First-principles data

r²SCAN+rVV10 run on tetragonal barium actinium sulfide (BaAc2S4) [I-42d] finished: shear modulus = 35 GPa, Young's modulus = 89 GPa
RPBE run on (001) monoclinic Co-Ga-Bi compound Co5Ga4Bi2 surface [C2/m], slab: large finished: adsorption energy of Cl by RPBE = -0.01 eV
DFT (r2SCAN) run on tetragonal Ir-Pt-Cu-Be compound IrPtCu2Be4 [I4/mmm] finished: density = 10.99 g/cm³, energy above competing phases = 15 meV/atom, cohesive energy = 4.93 eV/atom, states at Fermi level = 0.20 per eV per atom
r²SCAN+rVV10 run on PbIF [P4/nmm] finished: bulk modulus = 27 GPa
DFT (r2SCAN) run on tetragonal zirconium iron ruthenium germanide (Zr4Fe3RuGe4) [P-42m], (103) facet finished: surface energy = 1.99 J/m2
r²SCAN+rVV10 run on GdSc22CrTe12Se24 [Pm] finished: formation energy = -1.72 eV/atom
hybrid DFT (HSE06) run on LaAgO2 [R-3m] finished: magnetic moment = 0.00 μB/atom
RPBE run on (010) orthorhombic ordered PdSb0.5AsP0.5 surface [Pca2_1] finished: adsorption energy of H by RPBE = -0.13 eV
DFT (r2SCAN) run on tetragonal Cr2GeO6 [P4_2/mnm] finished: volume = 9.4 Å³/atom
DFT (r2SCAN) run on trigonal Fe-Co compound Fe2Co [P-3m1] finished: density = 8.27 g/cm³, energy above competing phases = 7 meV/atom, cohesive energy = 4.84 eV/atom, states at Fermi level = 0.39 per eV per atom
DFT (r2SCAN) run on monoclinic thallium tungsten oxide (Tl2WO6) [P2/c] finished: energy of a vacancy of O in a face = 0.53 eV
DFT (r2SCAN) run on orthorhombic Ti-Tc-Co compound Ti3Tc3Co [Cmcm] finished: bulk modulus = 210 GPa
DFT (r2SCAN) run on cubic Co-Ir compound CoIr3 [Pm-3m] finished: bulk modulus = 318 GPa
r²SCAN+rVV10 run on LiCu4Mg9BeGa5Te20 [I-4] finished: density = 4.74 g/cm³, energy above competing phases = 33 meV/atom, cohesive energy = 3.24 eV/atom
hybrid DFT (HSE06) run on orthorhombic Ac3SbP2 [Immm] finished: computed band gap = 0.16 eV
DFT (r2SCAN) run on orthorhombic calcium nickel germanide (CaNiGe2) [Cmcm], (110) facet (remark: on (110), next to Ge and Ni) finished: energy of H2's fragments side by side in r2SCAN = 0.00 eV
DFT (r2SCAN) run on tetragonal Nb-W-Ni-Tl compound Nb4W2NiTl2 [I4/mmm] finished: volume = 18.7 Å³/atom
DD-RSH-CAM with spin-orbit coupling run on GaAl2N3 [P3m1] finished: computed band gap = 5.01 eV [observed: GaAl2N3 (alloy, P63mc): band gap 4.87 eV (film, optical transmittance and reflectance)]
DFT (r2SCAN) run on trigonal zirconium tin oxide (ZrSn2O6) [P-31m], (10-12) facet finished: surface energy = 1.31 J/m2
hybrid DFT (HSE06) run on LiAu3Hf2O6 [C2/m] finished: computed band gap = 2.76 eV
r²SCAN+rVV10 run on rhombohedral barium ytterbium sulfide (BaYbS2) [R-3m] (remark: the magnetic order is undecided) finished: magnetic moment = 0.03 μB/atom
DFT (r2SCAN) run on V2CN [P63/mmc] finished: bulk modulus = 327 GPa
the study of doping limits (r²SCAN+rVV10, against HSE06's band edges) run on trigonal BiIn2AsS2 [P3m1] finished: p-type doping limit above the valence-band top = -0.16 eV, n-type doping limit below the conduction-band bottom = 0.25 eV
hybrid DFT (HSE06) run on monoclinic BeSi4O9 [Cc] finished: volume = 13.6 Å³/atom
DFT (r2SCAN) run on tetragonal uranium zirconium carbide (U4Zr5C9) [I4/mmm] finished: computed band gap = 0.00 eV
DFT (r2SCAN) run on BaPt5 [P6/mmm], interstitial C finished: binding energy of one added C atom = -1.35 eV, volume that one added C atom takes up = 18.0 Å³, change of the cell's net moment with one C atom added = 0.00 μB
DFT (r2SCAN) run on orthorhombic hafnium nickel boride (HfNiB2) [Cmcm], (131) facet, no spin finished: surface energy = 2.64 J/m2
r²SCAN+rVV10 run on (112) tetragonal ordered Sn0.5Ge0.5Se2 surface [I-4] finished: surface energy = 0.57 J/m2
hybrid DFT (HSE06) run on hexagonal AgB3O5 [P-62c] finished: computed band gap = 4.32 eV
r²SCAN+U+rVV10 run on rhombohedral CoHPO3 [R-3] finished: exfoliation energy = 17.5 meV/Å²
r²SCAN+rVV10 run on cubic Nb-V-Al compound Nb2VAl [Fm-3m] finished: density = 6.74 g/cm³, cohesive energy = 5.62 eV/atom, states at Fermi level = 0.71 per eV per atom
DFT (r2SCAN) run on CdTa3S6 [P6322] finished: computed band gap = 0.00 eV